Computed values

[hybrid DFT (HSE06)] Ag2CdGeS2Te2 in Fmm2: calculated smallest direct gap = 0.661 eV
[DFT (PBEsol)] magnesium metasilicate ilmenite: calculated smallest direct gap = 6.140 eV; vs measured: MgSiO3 (enstatite, Pbca): band gap 8.8 eV (300 K, normal-incidence specular reflectance)
[evGW@r²SCAN] sodium gallium indium chloride NaGaIn2Cl6 in R-3: calculated smallest direct gap = 6.075 eV
[hybrid DFT (HSE06)] Al4As3Sb in Pmm2, biaxial ε_∥ = +1%, (001) plane: calculated smallest direct gap = 1.524 eV
[evGW0@r²SCAN] strontium titanium nitride SrTiN2 in P4/nmm: calculated smallest direct gap = 2.285 eV; vs measured: band gap 1.63 eV (polycrystal, optical absorption edge)
[hybrid DFT (HSE06)] H4NF in P63mc, at 3 GPa: calculated smallest direct gap = 8.434 eV
[hybrid DFT (HSE06)] wurtzite CdS in P63mc: calculated smallest direct gap = 2.180 eV; vs measured: band gap 2.42 eV (bulk)
[hybrid DFT (HSE06)] mercury zinc selenide Hg3ZnSe4 in R3m, biaxial ε_∥ = -1%, (11-20) plane: calculated smallest direct gap = 0.205 eV, energy relative to the unstrained cell = 1.583 meV/atom, mean in-plane stress, positive in tension = -0.897 GPa